* beta-Li3PO4 [Pmn21]: GGA-PBE volume 10.0 Å³ per atom; vs expt.: volume 9.72 Å³/atom (diffraction)
* Mo<sub>9</sub>P [Pmm2, no. 25]: GGA-PBE volume 15.6 Å³ per atom
* Co<sub>7</sub>O<sub>10</sub> [C2/m, no. 12]: r2SCAN+rVV10 volume 9.4 Å³ per atom
* BeAl<sub>2</sub>O<sub>4</sub> [P6<sub>3</sub>mc, no. 186]: HSE volume 8.1 Å³ per atom; vs expt.: BeAl2O4 (Pnma): volume 8.16 Å³/atom (diffraction)
* Cs<sub>2</sub>PdBr<sub>4</sub> [I4/mmm, no. 139]: r²SCAN volume 43.0 Å³ per atom
* Ca<sub>3</sub>In<sub>2</sub>P<sub>4</sub> [Pnnm, no. 58]: r²SCAN volume 24.0 Å³ per atom
* BaNi<sub>3</sub>V<sub>2</sub>O<sub>8</sub>(OH)<sub>2</sub> [R-3m, no. 166]: r2SCAN+U+rVV10 volume 11.4 Å³ per atom; vs expt.: BaNi3V2O8(OH)2 (C2/m): volume 11.60 Å³/atom (293 K, diffraction)
* Na<sub>3</sub>NiO<sub>3</sub> [Pc, no. 7]: r²SCAN volume 13.6 Å³ per atom
* Rb<sub>9</sub>V<sub>2</sub>P<sub>4</sub>F<sub>5</sub> [Cmme, no. 67]: r²SCAN volume 28.4 Å³ per atom
* La6PdI10 [P-1], non-spin-polarized: r2SCAN+rVV10 volume 41.6 Å³ per atom
* ScMoO<sub>4</sub>(IO<sub>3</sub>) [P-1, no. 2]: r2SCAN+D4 volume 15.0 Å³ per atom
* Ac<sub>3</sub>SbSe<sub>2</sub> [P6<sub>3</sub>/mmc, no. 194]: r2SCAN+rVV10 volume 33.8 Å³ per atom
* BaRu<sub>2</sub>Sn<sub>2</sub> [Fddd, no. 70]: r²SCAN volume 25.2 Å³ per atom
* NaInSe<sub>2</sub> [R-3m, no. 166]: GGA-PBE volume 24.9 Å³ per atom; vs expt.: volume 23.79 Å³/atom (diffraction)
* Mn<sub>5</sub>RuO<sub>8</sub> [C2/m, no. 12]: r²SCAN volume 11.1 Å³ per atom
* BaPdCl<sub>4</sub> [Pbcn, no. 60]: r2SCAN+rVV10 volume 26.5 Å³ per atom; vs expt.: volume 27.02 Å³/atom (diffraction)
* LaRhAs [I4<sub>1</sub>md, no. 109]: r²SCAN volume 22.0 Å³ per atom; vs expt.: volume 21.84 Å³/atom (diffraction)
* Mn4CrSe5 [C2221]: r²SCAN volume 19.6 Å³ per atom
* K<sub>2</sub>ZrP<sub>2</sub> [Ibam, no. 72]: GGA-PBE volume 32.6 Å³ per atom
* ZrTi<sub>2</sub>Nb [Fm-3m, no. 225]: GGA-PBE volume 18.6 Å³ per atom
* LiYbAs [Pnma, no. 62]: r²SCAN volume 19.9 Å³ per atom
* MnNiCu [P4mm, no. 99]: r²SCAN volume 12.1 Å³ per atom
* TlFeS2 [C2/m]: r2SCAN+rVV10 volume 23.4 Å³ per atom; vs expt.: volume 23.69 Å³/atom (diffraction)
* hexagonal LaBr3 [P63/m]: r2SCAN+rVV10 volume 31.0 Å³ per atom; vs expt.: volume 30.98 Å³/atom (diffraction)
* NiVReO<sub>7</sub> [R3, no. 146]: r2SCAN+U volume 17.4 Å³ per atom
* CsCdAlTe<sub>3</sub> [P1, no. 1]: r²SCAN volume 38.2 Å³ per atom
* AsSeS [P3<sub>1</sub>21, no. 152]: r²SCAN volume 30.1 Å³ per atom
* Pd<sub>2</sub>As [Fm-3m, no. 225]: r²SCAN volume 16.9 Å³ per atom; vs expt.: Pd2As (Cmc21): volume 14.98 Å³/atom (diffraction)
* NdZnSb<sub>2</sub> [P4/nmm, no. 129]: r2SCAN+rVV10 volume 25.4 Å³ per atom
* ordered Cs<sub>1.5</sub>Li<sub>0.5</sub>PtSe<sub>2</sub> [Immm, no. 71]: vdW-DF-cx volume 28.0 Å³ per atom
* Cs2NiSb2 [Cmcm]: r²SCAN volume 38.0 Å³ per atom
* PbBiO<sub>2</sub>I [P4/mmm, no. 123]: HSE volume 22.6 Å³ per atom